Compound & Space group & Functional & Bulk modulus [GPa] & experiment \\
\hline
delafossite CuFeO2 & R-3m & r2SCAN+U & 159 & bulk modulus 148 GPa (powder, high-pressure X-ray diffraction) \\